r²SCAN run on Pu2Co (P-62m) (remark: doubtful: it relaxed to a cell whose proportions differ from the given one's by over 8%) finished: volume = 22.0 Å³ per atom
GGA-PBEsol run on Co7Ag (P-6m2) finished: volume = 11.1 Å³ per atom
r²SCAN run on scandium palladium germanide ScPd6Ge2 (P-62m, no. 189) finished: elastic constant C33 = 155.1 GPa, elastic constant C44 = 52.42 GPa, Poisson's ratio (Hill average) = 0.374, longitudinal speed of sound in a polycrystal = 4.540 km/s, transverse speed of sound in a polycrystal = 2.036 km/s, elastic Debye temperature = 274.6 K
RPA@r2SCAN run on cesium potassium calcium arsenide CsKCa2As2 (P4mm, no. 99) finished: formation energy = -0.98 eV per atom
HISS run on MnFe3C4 (Pmm2) finished: density of states within about 0.2 eV of the Fermi level = 0.166 states/eV per atom
WC run on BiSr2SbO4BrCl (Pm, no. 6), at p = 2 GPa finished: mean electron effective mass = 0.80 electron masses
MACE-MPA-0 (machine-learned potential) run on hafnium titanium germanide Hf2Ti2Ge3 (C2/m, no. 12) finished: bulk modulus = 135 GPa
r²SCAN run on Mg2ZrTaN4 (Imma), Imma order with 62% unlike pairs finished: formation energy = -1.41 eV per atom
PBEsol+DMFT run on RhNi4 (I4/mmm) finished: largest lasting moment of a d shell in the paramagnet = 0.329 μB, largest instantaneous moment of a d shell = 1.268 μB, mass enhancement of the quasiparticles = 2.043
r2SCAN+D3(BJ) run on VF5 (P4/n) finished: calculated band gap = 3.62 eV
r²SCAN run on MgV2O5 (Cmcm), -1.2% uniaxial strain along [001] finished: lattice constant a = 3.690 Å, lattice constant b = 10.02 Å, lattice constant c = 10.86 Å, density = 3.409 g/cm³, mean distance to the nearest neighbour = 1.802 Å, shortest distance from O to its first shell of neighbours = 1.633 Å [experiment: MgV2O5 (Cmcm): a = 3.692 Å (X-ray diffraction, on the paper's own axes)]
HSE run on Ag6Cu2Zn (Fmmm) finished: volume = 16.1 Å³ per atom
GGA-PBEsol run on intermetallic Co2Ir2NiAg (Amm2, no. 38) finished: net magnetic moment = 0.68 μB per atom
rMS-RPBEl run on intermetallic BaAu2Al2 (P4/nmm, no. 129), at p = 0.5 GPa finished: reflectance at 589 nm = 65.83 %, refractive index at 589 nm = 1.989, extinction coefficient at 589 nm = 3.788, refractive index at 193 nm = 1.055, extinction coefficient at 193 nm = 1.706
r²SCAN run on Mn2STe (I-42d, no. 122) (remark: not the ground state) finished: volume = 27.0 Å³ per atom
MACE-MPA-0 (machine-learned potential) run on intermetallic RhPt4Ag3 (P3m1, no. 156) finished: shear modulus (Hill average) = 39.30 GPa, Young's modulus (Hill average) = 108.7 GPa, elastic constant C11 = 233.6 GPa, elastic constant C12 = 145.1 GPa, elastic constant C13 = 99.92 GPa, elastic constant C33 = 234.0 GPa
GGA-PBEsol run on barium copper oxide BaCu3O4 (Cmmm, no. 65), [001] axis strained uniaxially by +0.75% finished: volume = 14.8 Å³ per atom [experiment: unstrained BaCu3O4 (Cmmm): volume = 14.80 Å³/atom (diffraction)]
DFT-LDA run on intermetallic Ir4HgGa3 (P4/mmm, no. 123) (remark: doubtful: it includes the strain energy of another functional's geometry) finished: formation energy = -0.13 eV per atom
r²SCAN run on intermetallic Ni2CuSn (Fm-3m, no. 225), [110] axis strained uniaxially by +3% finished: density of states within about 0.2 eV of the Fermi level = 0.545 states/eV per atom, mean Fermi velocity = 6.033 10⁵ m/s, energy relative to the unstrained cell = 1.346 meV/atom, uniaxial stress, positive in tension = 1.207 GPa
r2SCAN+rVV10 run on intermetallic Sr3Pt (P6322, no. 182) (remark: doubtful: the average over energy may be far from the value at the Fermi level itself, and can even change the other way) finished: density of states within about 0.2 eV of the Fermi level = 0.563 states/eV per atom
rev-vdW-DF2 run on intermetallic Y2AuMg (Fm-3m, no. 225), in the unit cell of Y2AuZn finished: density of states within about 0.2 eV of the Fermi level = 0.867 states/eV per atom, mean Fermi velocity = 3.299 10⁵ m/s
PET-MAD-S 1.6 (machine-learned potential) run on yttrium silver selenide Y5AgSe8 (I-4, no. 82) finished: shear modulus (Hill average) = 17.28 GPa, Young's modulus (Hill average) = 46.86 GPa, elastic constant C11 = 100.4 GPa, elastic constant C12 = 16.23 GPa, elastic constant C13 = 34.21 GPa, elastic constant C33 = 124.2 GPa
r²SCAN run on CaSiP2O8 (C2/c, no. 15), uniaxial ε_[001] = -3.6%, ε⊥ = 0 finished: calculated smallest direct gap = 6.890 eV
r²SCAN run on intermetallic NiPdIn2 (Pmmm, no. 47), Pmmm site ordering finished: density of states within about 0.4 eV of the Fermi level = 0.401 states/eV per atom